Calculated properties

With PET-OMat-S+D3(BJ) (machine-learned potential), we obtain for Cs4Au2PAs (Amm2) a ΔH$_f$ of -0.47 eV per atom.

With TM, we obtain for CrAg$_3$ (Pm$\bar{3}$m, cubic) a net spin moment of 1.13 μB/atom.

With PET-MAD-S 1.6 (machine-learned potential), we obtain for RhSiS (P21/c) a volume of 15.6 Å³ per atom.

With MS-PBEl, we obtain for LaFeIrGa2 (I-4m2) (remark: doubtful: it includes the strain energy of another functional's geometry) a ΔH$_f$ of -0.51 eV per atom.

Calculations on Ti$_6$IrGa$_2$ (P$\bar{6}$2m, hexagonal) with r2SCAN yield a DOS near E$_F$ (about ±0.2 eV) of 1.050 states/eV per atom.

With PBEsol, we obtain for RuNi$_3$Co$_2$ (P3m1, trigonal) a volume of 11.0 Å³ per atom.

With PBEsol, we obtain for LaPtIn4Ga2 (P4/mmm) (+1.5% biaxial strain in the (001) plane) a volume of 22.7 Å³ per atom.

With PBEsol, we obtain for CoNi2Si4 (R-3m) a c$_{33}$ of 338.2 GPa, a c$_{44}$ of 112.5 GPa, a Poisson's ratio (Voigt–Reuss–Hill average) of 0.336, a longitudinal wave velocity of the polycrystalline aggregate of 6.994 km s⁻¹, a transverse wave speed c$_T$ in a polycrystalline solid of 3.474 km s⁻¹ and a Debye temperature from elastic constants of 498.4 K.

Calculations on Ti2Al2C3 (C2/m) (+2.25% shear strain between [001] and [010]) with PBEsol yield a DOS near E$_F$ (about ±0.2 eV) of 0.374 states/eV per atom, an energy relative to the unstrained structure of 1.717 meV/atom and a shear stress component of 2.195 GPa.

Experiment gives Se (P3221) a smallest direct gap of 1.95 eV (at an unstated temperature). With GW (G0W0 from r2SCAN), we obtain for Se (C222$_1$, orthorhombic) a calculated E$_g$ (direct) of 2.095 eV.

Calculations on Na$_2$AgTlF$_6$ (R3, rhombohedral) (external pressure of 5 GPa) with DD-RSH-CAM yield a calculated band gap E$_g$ of 5.65 eV.

With HSE06, we obtain for V10Ru (C2/m) (-2% biaxial strain in the (001) plane) a volume of 12.9 Å³ per atom.

With r2SCAN, we obtain for CoNiGe2Si2 (R3m) a lattice constant a of 3.865 Å, a c-axis length of 19.12 Å, a mass density of 6.425 g/cm^3, an average distance from each atom to its closest neighbor of 2.314 Å, a shortest Si–neighbor distance in the first coordination shell of 2.250 Å and a d$_{max}$ from Si to its first coordination shell of 2.374 Å.

With DD-r2SCANH, we obtain for Cs$_2$CeBr$_6$ (P$\bar{3}$m1, trigonal) a calculated E$_g$ (direct) of 3.962 eV.

With PET-OMat-S (machine-learned potential), we obtain for Tm$_2$O$_2$Te (P$\bar{3}$m1, trigonal) (remark: doubtful: it relaxed to a cell whose proportions differ from the given one's by over 8%) a volume of 18.4 Å³ per atom.

With r2SCAN, we obtain for Cr$_6$InSi (Pm$\bar{3}$, cubic) (+2% biaxial strain parallel to (001)) a volume of 12.8 Å³ per atom.

Calculations on CrIr3 (Pm-3m) with r2SCAN yield a volume of 13.8 Å³ per atom.

With PBEsol, we obtain for YGaB$_2$O$_6$ (R$\bar{3}$, rhombohedral) a harmonic mean of the directional hole effective masses of 2.112 m₀, a G$_{VRH}$ of 74.57 GPa, a modulus of elasticity (Hill average) of 195.4 GPa, a c$_{11}$ of 335.4 GPa and a c$_{12}$ of 136.0 GPa.

With r2SCAN+rVV10, we obtain for CdTaNi$_2$ (P4/mmm, tetragonal) a DOS near E$_F$ (about ±0.2 eV) of 0.443 states/eV per atom and an average Fermi velocity of 4.529 10⁵ m/s.

With AM05+U+SOC, we obtain for SrAuP (I$\bar{4}$m2, tetragonal) a DOS near E$_F$ (about ±0.2 eV) of 0.199 states/eV per atom.

With LAK, we obtain for Hg$_2$Cd$_2$SeTe$_3$ (P3m1, trigonal) a volume of 36.2 Å³ per atom.

Calculations on Ti$_6$RuPd (Pm$\bar{3}$, cubic) with HSE06 (remark: without LO-TO splitting) yield a top zone-centre optical mode of 312 cm-1.

Calculations on GeC (R3m, rhombohedral) with r2SCAN yield a volume of 11.9 Å³ per atom.

With HSE06, we obtain for Zr$_7$Te (Fm$\bar{3}$m, cubic) a calculated band gap E$_g$ of 0.00 eV.

Calculations on BaTa$_4$O$_6$ (P4/mmm, tetragonal) with MACE-MPA-0 (machine-learned potential) yield a c$_{44}$ of 84.03 GPa, a Poisson's ratio (Voigt–Reuss–Hill average) of 0.314, a longitudinal wave velocity of the polycrystalline aggregate of 5.291 km s⁻¹, a transverse wave speed c$_T$ in a polycrystalline solid of 2.756 km s⁻¹ and a Debye temperature from elastic constants of 385.7 K.

With CAM-B3LYP, we obtain for Si$_2$GeC$_3$ (Cm, monoclinic) (Cm site ordering, fraction of unlike pairs = 50%) (remark: doubtful: the k-mesh, or the interpolation on it, may be too coarse) a calculated band gap E$_g$ of 8.16 eV.

With BLYP, we obtain for ilmenite-type CuVO$_3$ (R$\bar{3}$, rhombohedral) (uniaxially strained by +4.5% along [0001], zero transverse strain) an energy relative to the unstrained structure of 8.438 meV/atom and a uniaxial stress (tension positive) of 6.024 GPa.

Experimentally, C4H6N4O3S2 (P-1) has a = 5.282, b = 8.929, c = 9.352 Å (single crystal, 100 K, single-crystal X-ray diffraction, on the paper's own axes). With r2SCAN+D3(BJ), we obtain for C$_4$H$_6$N$_4$O$_3$S$_2$ (P$\bar{1}$, triclinic) (external pressure of 2 GPa) a lattice constant a of 5.086 Å, a b of 8.545 Å, a c-axis length of 8.863 Å, a mass density of 2.046 g/cm^3, an average distance from each atom to its closest neighbor of 1.223 Å and a shortest O–neighbor distance in the first coordination shell of 1.234 Å.

Calculations on TiNbAs (P4/nmm, tetragonal) with PBEsol yield a lowest Γ-point phonon frequency excluding acoustic modes (imaginary reported as negative) of 63.23 cm-1.

Calculations on ScZnGaO4 (R3m) (+2.4% biaxial strain in the (0001) plane) with r2SCAN yield a volume of 11.6 Å³ per atom.

Calculations on IrTaO$_4$ (P2/c, monoclinic) with SevenNet-l3i5 (machine-learned potential) yield a ΔH$_f$ of -1.82 eV per atom.

With PBEsol, we obtain for AcFeO6I (P312) (remark: doubtful) a harmonic mean of the directional hole effective masses of 2.703 m₀.